First-principles data

Within r2SCAN+rVV10, the (001) facet of Ti$_{2}$NbN$_{3}$ (space group I4/mmm) (slab thickness = 19.2 Å) is found to have a computed band gap of 0.00 eV.
The (11-20) surface of Hg2PBr (space group R3m) (6.5 Å film) was studied in DFT (PBE), where its computed band gap equals 1.85 eV.
Experiment gives bulk Na3Sb (α, P63/mmc) a band gap of 1.1 eV. Within revPBE, the (0001) facet of hexagonal Na$_{3}$Sb (space group P6$_{3}$/mmc) (slab thickness = 14.2 Å) is found to have a computed band gap of 0.64 eV.
As measured, LaNiC2 (Amm2) has a band gap of 0 eV (a metal, no gap). LaNiC$_{2}$ (space group Amm2) was studied in DFT (PBE), where its computed band gap equals 0.00 eV.
Within DFT (PBEsol), a sheet of ZrSnS4 is found to have a computed band gap of 0.21 eV.
In experiments on MgGeO3 (Pbca), the optical gap is 5.68 eV (polycrystal, 295 K, diffuse reflectance). Within GW (G0W0@PBE), MgGeO$_{3}$ ilmenite is found to have a computed band gap of 6.64 eV.
Experimentally, CsSnI2Br (phase not stated) has an optical gap of 1.37 eV (Tauc plot). CsSnI2Br perovskite (space group P4/mmm) was studied in GW (G0W0@PBE), where its computed band gap equals 0.83 eV.
Within rev-vdW-DF2, CdPTe3 (space group R-3) is found to have a computed band gap of 0.35 eV.
As measured, LaPt5 (P6/mmm) has a band gap of 0 eV (CaCu5 type, a metal, no gap). LaPt$_{5}$ (space group P6/mmm) was studied in RPBE, where its computed band gap equals 0.00 eV.
Measurements on Hf0.5Ti0.5O2 (orthorhombic, Pbcn) find an optical gap of 3.42 eV (film, as deposited, indirect allowed transition, XPS Hf:Ti 0.48:0.52, optical absorption). Within HSE06 hybrid DFT, ordered Hf$_{0.5}$Ti$_{0.5}$O$_{2}$ (space group P2/c) is found to have a computed band gap of 4.43 eV.
The (11-20) surface of ReRu (space group R-3m) (5.4 Å film) was studied in LDA (VWN), where its computed band gap equals 0.00 eV.
Within DFT-LDA, SnBiSbTe$_{4}$ (space group R3m) is found to have a computed band gap of 0.19 eV.
The (010) surface of In2AlPAs2 (space group Cm) (8.2 Å film) was studied in PBE+D3(BJ), where its computed band gap equals 1.24 eV.
Experimentally, bulk InN (zincblende, F-43m) has a band gap of 0.61 eV (direct). Within DFT (PBEsol), the (110) facet of InN (space group F$\bar{4}$3m) (slab thickness = 3.5 Å) is found to have a computed band gap of 1.15 eV.
ScAlB$_{2}$N$_{4}$ (space group P3m1) was studied in HSE03, where its computed band gap equals 2.89 eV.
Within HSEsol, YSc$_{3}$O$_{6}$ (space group R3) is found to have a computed band gap of 6.02 eV.
Within DFT (PBE), Ru$_{2}$PtNi (space group Cm) is found to have a computed band gap of 0.00 eV.
Within LAK, ordered CdS$_{0.75}$Se$_{0.25}$ (space group P3m1) is found to have a computed band gap of 1.53 eV.
As measured, PbS (Fm-3m) has a band gap of 0.41 eV (cubic, 298 K). B1 PbS was studied in HSE06 hybrid DFT, where its computed band gap equals 0.98 eV.
Pb$_{2}$SnS$_{3}$ (space group P2$_{1}$/m) was studied in DFT (PBE), where its computed band gap equals 0.32 eV.
The (100) facet of Ge$_{2}$Si (space group C2/m) (film thickness: 11.9 Å, termination: H) was studied in HSE06@PBE, where its computed band gap equals 1.55 eV.
Within HSE06@PBE, Ba$_{3}$ZnP$_{2}$S (space group P4/mmm) is found to have a computed band gap of 1.00 eV.
Within rev-vdW-DF2, Si$_{3}$GeP$_{4}$Br$_{4}$ (space group C2) is found to have a computed band gap of 0.64 eV.
The (010) facet of Pd$_{7}$Ga$_{3}$ (space group C2/m) (slab thickness = 6.2 Å) was studied in vdW-DF, where its computed band gap equals 0.00 eV.
The (100) facet of Si$_{2}$CGe (space group Pmn2$_{1}$) (slab thickness = 5.0 Å) was studied in DFT (PBEsol), where its computed band gap equals 0.00 eV.
Within PBE+D3(BJ), a sheet of SnZnSe$_{2}$ (space group R3m) (layer count 2) is found to have a computed band gap of 0.56 eV.
Within DFT-LDA, a sheet of Zr$_{3}$ClF$_{5}$ is found to have a computed band gap of 1.40 eV.
When SnO (P4/nmm) is measured, the optical gap is 4.2 eV (nanostructure, 1 layer, electron energy-loss onset). Within DFT-LDA, a sheet of α-SnO (layer count 2) is found to have a computed band gap of 1.12 eV.
Within DFT (PBE), the (010) facet of HfPtSi (space group Pnma) (slab thickness = 3.9 Å) is found to have a computed band gap of 0.00 eV.
A sheet of BiBr$_{3}$ (space group C2/m) (1-layer) was studied in HSE06@PBE, where its computed band gap equals 3.78 eV.
In the lab, bulk CoFe (phase not stated) shows a band gap of 0 eV (metallic, no gap). The (110) facet of alpha′-CoFe (slab thickness = 10.0 Å) was studied in r2SCAN meta-GGA, where its computed band gap equals 0.00 eV.
Within DFT (PBEsol), Mg$_{2}$Cu$_{2}$SnSb (space group Pmn2$_{1}$) is found to have a computed band gap of 0.00 eV.